Calculated properties

formula & space group & system & theory & calculated band gap [eV] & experimental value \\
\hline
Li2AsPS6 & Cm & - & r²SCAN & 1.76 & - \\
ordered Sn$_{0.75}$Ge$_{0.25}$O$_{2}$ & C2/m & [010] axis strained uniaxially by -2.4% & PBE0@PBE & 3.62 & - \\
rocksalt NaF & - & [110] axis strained uniaxially by +1% & PBE0@PBE & 8.98 & unstrained NaF (Fm-3m): band gap = 11.5 eV \\
Sr$_{2}$FeTaO$_{6}$ & P4/mmm & [100] axis strained uniaxially by -0.8% & GGA-PBEsol & 0.00 & Sr2FeTaO6 (alloy, Pnma): band gap = 2.08 eV (nanostructure, diffuse reflectance) \\
ordered RuGe$_{0.25}$Si$_{0.75}$ & R3 & [0001] axis strained uniaxially by -1.2% & LDA & 0.16 & - \\
ordered Mg$_{0.375}$Cd$_{0.625}$Te & Amm2 & Amm2 atomic arrangement with 54% mixed pairs & HSE06@PBE & 1.86 & - \\
Fe$_{2}$PdPt$_{3}$Ni$_{2}$ & Cmmm & - & WC & 0.00 & - \\
ordered Mg$_{0.5}$Zn$_{0.5}$O & P3m1 & - & GGA-PBE & 1.55 & Mg0.5Zn0.5O (alloy, P63mc): band gap = 4.5 eV (film) \\
Fe$_{7}$Co$_{5}$Ni$_{2}$ & P2/m & - & GGA-PBEsol & 0.00 & - \\
TiVGe$_{4}$ & F222 & [010] axis strained uniaxially by +3% & SCAN & 0.00 & - \\
Si$_{3}$C & P2$_{1}$/m & - & vdW-DF-cx & 0.00 & - \\
ordered In$_{0.5}$Al$_{0.5}$P & Pmn2$_{1}$ & - & SCAN & 1.86 & In0.5Al0.5P (alloy, F-43m): smallest direct gap = 2.61 eV (film, 6e+17 carriers per cm³, p-type cladding layer in laser structure, photoreflectance) \\
Ge$_{3}$C & P-4m2 & +2.4% isotropic strain within the (110) plane & GGA-PBE & 0.00 & - \\
GeSiCSn & Pmn21 & - & HSE & 0.72 & - \\
Si6Ge5Sn & P3m1 & +1% uniaxial strain along [0001] & rev-vdW-DF2 & 0.00 & - \\
PbTiO3 & I4/mcm & at 16 GPa & PBE0 & 3.44 & - \\
InCl & Cmcm & - & GGA-PBEsol & 0.74 & - \\
Li$_{2}$TaNbO$_{6}$ & P4/m & pressurized to 6 GPa & HSE06@PBE & 3.93 & - \\
Ge3Si5 & Amm2 & +2% biaxial strain in the (100) plane & HSE06@PBE & 0.78 & - \\
La$_{4}$BiSb & Cmmm & - & GGA-PBEsol & 0.00 & - \\
CoZnTe$_{2}$ & R3m & - & r2SCAN+rVV10 & 0.00 & - \\
Ni$_{8}$As$_{6}$BiSb & Fmm2 & uniaxially strained by +3% along [001], zero transverse strain & GGA-PBE & 0.00 & - \\
Cr$_{3}$B$_{4}$ & Immm & under biaxial strain of +2% in the (001) plane, other dimensions fixed & r2SCAN+rVV10 & 0.00 & unstrained Cr3B4 (Immm): band gap = 0 eV (metallic, no gap) \\
CdHgZn2S4 & P3m1 & +2% biaxial strain in the (0001) plane, other dimensions held & HSE06@PBE & 1.60 & - \\
TaNbW$_{2}$S$_{8}$ & Pmm2 & - & r²SCAN & 0.00 & - \\
Al$_{2}$Cu & I4/mmm & [100] axis strained uniaxially by -2% & GGA-PBEsol & 0.00 & unstrained Al2Cu (Al2Cu type, I4/mcm): band gap = 0 eV (a metal, no gap) \\
Al2NP & P3m1 & - & HSEsol & 0.24 & - \\
YInGa$_{2}$O$_{6}$ & P-3m1 & +1.5% isotropic strain within the (0001) plane & HSE06@PBE & 3.38 & - \\
Co6HfZr2Si6 & C2/m & - & GGA-PBEsol & 0.00 & - \\
Cd$_{5}$HgS$_{3}$Te$_{3}$ & P3m1 & +1% isotropic strain within the (11-20) plane & GGA-PBE & 0.00 & - \\
w-BN & - & - & GW (G₀W₀@PBE) & 6.69 & BN (h-BN, P63/mmc): band gap = 6.1 eV \\
ZrSnO$_{4}$ & - & two-dimensional crystal & AM05 & 2.46 & - \\